Dy2TeSe2 (Immm, #71)
functional: r²SCAN
lattice contribution to the thermal conductivity along a at 300 K (Boltzmann transport, r2SCAN functional): 4.35 W/mK
r2SCAN lattice thermal conductivity κL in the b direction at 300 K from the phonon Boltzmann equation: 4.17 W/mK
r2SCAN BTE lattice thermal conductivity along c at 300 K: 2.42 W/mK
Λ at κ_cum/κL = 0.5 (r2SCAN phonon BTE, 300 K): 24.4 nm
isotope-pure κph at T = 300 K, averaged over directions (BTE, r2SCAN): 3.69 W/mK
four-phonon contribution to the total scattering rate of heat-carrying phonons at 300 K (r2SCAN): 22.3 %

zinc blende CdSe
functional: r²SCAN
lattice contribution to the thermal conductivity along a at 300 K (Boltzmann transport, r2SCAN functional): 8.27 W/mK
r2SCAN lattice thermal conductivity κL in the b direction at 300 K from the phonon Boltzmann equation: 8.27 W/mK
r2SCAN BTE lattice thermal conductivity along c at 300 K: 8.27 W/mK
Λ at κ_cum/κL = 0.5 (r2SCAN phonon BTE, 300 K): 195.3 nm
isotope-pure κph at T = 300 K, averaged over directions (BTE, r2SCAN): 8.53 W/mK
4ph scattering rate Γ_4ph normalised by the total rate for heat-carrying modes at 300 K (BTE with r2SCAN force constants): 37.0 %
experiment: CdSe (hexagonal, P63mc): thermal conductivity 6.9 W/(m K) (single crystal, along c, undoped); CdSe (hexagonal, point group 6mm, P63mc): thermal conductivity 6.2 W/(m K) (single crystal, in the basal plane, 293 K)

Ga3AlBi4 (P-43m, #215)
functional: r²SCAN
remark: without scattering by electrons; metallic, and in good metals electrons carry most of the heat; the lattice part leaves out scattering by electrons, so may be too high
lattice contribution to the thermal conductivity along a at 300 K (Boltzmann transport, r2SCAN functional): 18.49 W/mK
r2SCAN lattice thermal conductivity κL in the b direction at 300 K from the phonon Boltzmann equation: 18.49 W/mK
r2SCAN BTE lattice thermal conductivity along c at 300 K: 18.49 W/mK
isotope-pure κph at T = 300 K, averaged over directions (BTE, r2SCAN): 18.56 W/mK
r2SCAN Boltzmann-transport lattice thermal conductivity κl along the best-conducting direction at 300 K: 18.49 W/mK

Ca2Hf7O16 (R-3, #148)
functional: r²SCAN
lattice contribution to the thermal conductivity along a at 300 K (Boltzmann transport, r2SCAN functional): 4.74 W/mK
r2SCAN lattice thermal conductivity κL in the b direction at 300 K from the phonon Boltzmann equation: 4.74 W/mK
r2SCAN BTE lattice thermal conductivity along c at 300 K: 4.77 W/mK
Λ at κ_cum/κL = 0.5 (r2SCAN phonon BTE, 300 K): 40.6 nm
isotope-pure κph at T = 300 K, averaged over directions (BTE, r2SCAN): 4.75 W/mK
4ph scattering rate Γ_4ph normalised by the total rate for heat-carrying modes at 300 K (BTE with r2SCAN force constants): 4.3 %

MgSnN2 (Pna2_1, #33)
functional: r2SCAN+rVV10
lattice contribution to the thermal conductivity along a at 300 K (Boltzmann transport, r2SCAN functional): 43.02 W/mK
r2SCAN lattice thermal conductivity κL in the b direction at 300 K from the phonon Boltzmann equation: 42.51 W/mK
r2SCAN BTE lattice thermal conductivity along c at 300 K: 48.20 W/mK
Λ at κ_cum/κL = 0.5 (r2SCAN phonon BTE, 300 K): 371.8 nm
isotope-pure κph at T = 300 K, averaged over directions (BTE, r2SCAN): 49.40 W/mK
4ph scattering rate Γ_4ph normalised by the total rate for heat-carrying modes at 300 K (BTE with r2SCAN force constants): 2.6 %

chalcopyrite BeSiAs2
functional: r2SCAN+rVV10
lattice contribution to the thermal conductivity along a at 300 K (Boltzmann transport, r2SCAN functional): 126.68 W/mK
r2SCAN lattice thermal conductivity κL in the b direction at 300 K from the phonon Boltzmann equation: 126.68 W/mK
r2SCAN BTE lattice thermal conductivity along c at 300 K: 129.45 W/mK
Λ at κ_cum/κL = 0.5 (r2SCAN phonon BTE, 300 K): 392.7 nm
isotope-pure κph at T = 300 K, averaged over directions (BTE, r2SCAN): 128.80 W/mK
4ph scattering rate Γ_4ph normalised by the total rate for heat-carrying modes at 300 K (BTE with r2SCAN force constants): 14.0 %

CdZn3S4 (P-43m)
functional: r²SCAN
lattice contribution to the thermal conductivity along a at 300 K (Boltzmann transport, r2SCAN functional): 14.97 W/mK
r2SCAN lattice thermal conductivity κL in the b direction at 300 K from the phonon Boltzmann equation: 14.97 W/mK
r2SCAN BTE lattice thermal conductivity along c at 300 K: 14.97 W/mK
Λ at κ_cum/κL = 0.5 (r2SCAN phonon BTE, 300 K): 234.4 nm
isotope-pure κph at T = 300 K, averaged over directions (BTE, r2SCAN): 15.75 W/mK
4ph scattering rate Γ_4ph normalised by the total rate for heat-carrying modes at 300 K (BTE with r2SCAN force constants): 18.9 %

In2GeTe (I-42d)
functional: r²SCAN
lattice contribution to the thermal conductivity along a at 300 K (Boltzmann transport, r2SCAN functional): 5.70 W/mK
r2SCAN lattice thermal conductivity κL in the b direction at 300 K from the phonon Boltzmann equation: 5.70 W/mK
r2SCAN BTE lattice thermal conductivity along c at 300 K: 5.15 W/mK
Λ at κ_cum/κL = 0.5 (r2SCAN phonon BTE, 300 K): 100.7 nm
isotope-pure κph at T = 300 K, averaged over directions (BTE, r2SCAN): 5.58 W/mK
4ph scattering rate Γ_4ph normalised by the total rate for heat-carrying modes at 300 K (BTE with r2SCAN force constants): 20.4 %

orthorhombic MgSiN2 (Pna2_1, #33)
functional: r²SCAN
lattice contribution to the thermal conductivity along a at 300 K (Boltzmann transport, r2SCAN functional): 53.65 W/mK
r2SCAN lattice thermal conductivity κL in the b direction at 300 K from the phonon Boltzmann equation: 60.83 W/mK
r2SCAN BTE lattice thermal conductivity along c at 300 K: 60.41 W/mK
Λ at κ_cum/κL = 0.5 (r2SCAN phonon BTE, 300 K): 215.6 nm
isotope-pure κph at T = 300 K, averaged over directions (BTE, r2SCAN): 61.00 W/mK
4ph scattering rate Γ_4ph normalised by the total rate for heat-carrying modes at 300 K (BTE with r2SCAN force constants): 2.1 %
experiment: thermal conductivity 21.9 W/(m K) (ceramic), thermal conductivity 23 W/(m K) (polycrystal, 300 K)

zinc blende AlSb
functional: r²SCAN
lattice contribution to the thermal conductivity along a at 300 K (Boltzmann transport, r2SCAN functional): 61.50 W/mK
r2SCAN lattice thermal conductivity κL in the b direction at 300 K from the phonon Boltzmann equation: 61.50 W/mK
r2SCAN BTE lattice thermal conductivity along c at 300 K: 61.50 W/mK
Λ at κ_cum/κL = 0.5 (r2SCAN phonon BTE, 300 K): 343.2 nm
isotope-pure κph at T = 300 K, averaged over directions (BTE, r2SCAN): 65.04 W/mK
4ph scattering rate Γ_4ph normalised by the total rate for heat-carrying modes at 300 K (BTE with r2SCAN force constants): 23.7 %
experiment: thermal conductivity 0.6 W/(cm K) (298 K, lattice part), thermal conductivity 60 W/(m K) (298 K, undoped)

MgCdSi2As4 (I-4, #82)
functional: r²SCAN
lattice contribution to the thermal conductivity along a at 300 K (Boltzmann transport, r2SCAN functional): 10.66 W/mK
r2SCAN lattice thermal conductivity κL in the b direction at 300 K from the phonon Boltzmann equation: 10.66 W/mK
r2SCAN BTE lattice thermal conductivity along c at 300 K: 9.48 W/mK
Λ at κ_cum/κL = 0.5 (r2SCAN phonon BTE, 300 K): 261.2 nm
isotope-pure κph at T = 300 K, averaged over directions (BTE, r2SCAN): 10.46 W/mK
4ph scattering rate Γ_4ph normalised by the total rate for heat-carrying modes at 300 K (BTE with r2SCAN force constants): 10.3 %

Zn3GaAlO6 (R3m, #160)
functional: r²SCAN
lattice contribution to the thermal conductivity along a at 300 K (Boltzmann transport, r2SCAN functional): 15.91 W/mK
r2SCAN lattice thermal conductivity κL in the b direction at 300 K from the phonon Boltzmann equation: 15.91 W/mK
r2SCAN BTE lattice thermal conductivity along c at 300 K: 10.15 W/mK
Λ at κ_cum/κL = 0.5 (r2SCAN phonon BTE, 300 K): 37.5 nm
isotope-pure κph at T = 300 K, averaged over directions (BTE, r2SCAN): 14.46 W/mK
4ph scattering rate Γ_4ph normalised by the total rate for heat-carrying modes at 300 K (BTE with r2SCAN force constants): 6.7 %

Cu2ZnSiTeSe3 (Cm, #8)
functional: r²SCAN
lattice contribution to the thermal conductivity along a at 300 K (Boltzmann transport, r2SCAN functional): 5.72 W/mK
r2SCAN lattice thermal conductivity κL in the b direction at 300 K from the phonon Boltzmann equation: 5.02 W/mK
r2SCAN BTE lattice thermal conductivity along c at 300 K: 5.41 W/mK
Λ at κ_cum/κL = 0.5 (r2SCAN phonon BTE, 300 K): 136.7 nm
isotope-pure κph at T = 300 K, averaged over directions (BTE, r2SCAN): 5.37 W/mK
4ph scattering rate Γ_4ph normalised by the total rate for heat-carrying modes at 300 K (BTE with r2SCAN force constants): 11.7 %

InAl2P3 (Cc, #9)
functional: r²SCAN
lattice contribution to the thermal conductivity along a at 300 K (Boltzmann transport, r2SCAN functional): 25.40 W/mK
r2SCAN lattice thermal conductivity κL in the b direction at 300 K from the phonon Boltzmann equation: 21.69 W/mK
r2SCAN BTE lattice thermal conductivity along c at 300 K: 26.18 W/mK
Λ at κ_cum/κL = 0.5 (r2SCAN phonon BTE, 300 K): 541.6 nm
isotope-pure κph at T = 300 K, averaged over directions (BTE, r2SCAN): 24.44 W/mK
4ph scattering rate Γ_4ph normalised by the total rate for heat-carrying modes at 300 K (BTE with r2SCAN force constants): 5.7 %

perovskite CaZrS3 (Pnma)
functional: r2SCAN+rVV10
lattice contribution to the thermal conductivity along a at 300 K (Boltzmann transport, r2SCAN functional): 2.40 W/mK
r2SCAN lattice thermal conductivity κL in the b direction at 300 K from the phonon Boltzmann equation: 2.34 W/mK
r2SCAN BTE lattice thermal conductivity along c at 300 K: 2.17 W/mK
Λ at κ_cum/κL = 0.5 (r2SCAN phonon BTE, 300 K): 21.3 nm
isotope-pure κph at T = 300 K, averaged over directions (BTE, r2SCAN): 2.32 W/mK
4ph scattering rate Γ_4ph normalised by the total rate for heat-carrying modes at 300 K (BTE with r2SCAN force constants): 11.6 %

Ag2In2Te3Se (C2, #5)
functional: r2SCAN+rVV10
lattice contribution to the thermal conductivity along a at 300 K (Boltzmann transport, r2SCAN functional): 1.14 W/mK
r2SCAN lattice thermal conductivity κL in the b direction at 300 K from the phonon Boltzmann equation: 1.06 W/mK
r2SCAN BTE lattice thermal conductivity along c at 300 K: 1.08 W/mK
Λ at κ_cum/κL = 0.5 (r2SCAN phonon BTE, 300 K): 46.0 nm
isotope-pure κph at T = 300 K, averaged over directions (BTE, r2SCAN): 1.09 W/mK
4ph scattering rate Γ_4ph normalised by the total rate for heat-carrying modes at 300 K (BTE with r2SCAN force constants): 31.9 %

BaB2S4 (Cc)
functional: r2SCAN+rVV10
lattice contribution to the thermal conductivity along a at 300 K (Boltzmann transport, r2SCAN functional): 1.50 W/mK
r2SCAN lattice thermal conductivity κL in the b direction at 300 K from the phonon Boltzmann equation: 0.95 W/mK
r2SCAN BTE lattice thermal conductivity along c at 300 K: 2.73 W/mK
Λ at κ_cum/κL = 0.5 (r2SCAN phonon BTE, 300 K): 15.4 nm
isotope-pure κph at T = 300 K, averaged over directions (BTE, r2SCAN): 1.64 W/mK
4ph scattering rate Γ_4ph normalised by the total rate for heat-carrying modes at 300 K (BTE with r2SCAN force constants): 14.0 %

LuTiSbO6 (P312, #149)
functional: r²SCAN
lattice contribution to the thermal conductivity along a at 300 K (Boltzmann transport, r2SCAN functional): 9.09 W/mK
r2SCAN lattice thermal conductivity κL in the b direction at 300 K from the phonon Boltzmann equation: 9.09 W/mK
r2SCAN BTE lattice thermal conductivity along c at 300 K: 8.05 W/mK
Λ at κ_cum/κL = 0.5 (r2SCAN phonon BTE, 300 K): 56.0 nm
isotope-pure κph at T = 300 K, averaged over directions (BTE, r2SCAN): 8.77 W/mK
4ph scattering rate Γ_4ph normalised by the total rate for heat-carrying modes at 300 K (BTE with r2SCAN force constants): 4.0 %